Computed values

| crystal | space group | system | theory | result | experiment |
|---|---|---|---|---|---|
| tetragonal NaAgSe | P4/nmm | - | HSEsol | atomic volume 21 Å^3/atom | - |
| Cr3Mn3BP2 | P-62m | - | PBE | highest magnetic moment on any atom 2.46 μ_B; magnetic polarization J 0.68 T; magnitude of the spin polarisation of the Fermi-level density of states 56 %; E(lowest non-FM order) − E(FM) 81 meV per magnetic atom | - |
| orthorhombic Sr₂Fe₃NiAs₄ | Ccce | - | r2SCAN | formation energy from the elements -0.7 eV atom⁻¹ | - |
| hexagonal BaZnPb | P6₃/mmc | - | r2SCAN | bulk modulus B 34 GPa | - |
| orthorhombic lithium metaaluminate (LiAlO₂) | Cccm | - | r2SCAN | bulk modulus B 171 GPa | - |
| cubic EuPb₃ | Pm3̄m | - | r2SCAN+rVV10 | atomic volume 29 Å^3/atom | volume 29.74 Å³/atom (diffraction) |
| Li5GaSe4 | Pm | - | HSEsol | formation energy from the elements -1.2 eV atom⁻¹ | - |
| orthorhombic Li₄Ni₃Fe₄O₁₁ | Imm2 | - | r2SCAN+U | atomic volume 9 Å^3/atom | - |
| orthorhombic NbNiSi | Pnma | - | r2SCAN | bulk modulus B 222 GPa | - |
| cubic Eu₃PbN | Pm3̄m | - | r2SCAN+rVV10 | formation energy from the elements -1.0 eV atom⁻¹ | - |
| U4Ir7Be6 | Im-3m | no spin | r2SCAN | atomic volume 15 Å^3/atom | - |
| orthorhombic caesium tin iodide (CsSnI₃) | Cmcm | - | r2SCAN | total magnetic moment per atom 0.0 Bohr magnetons per atom | - |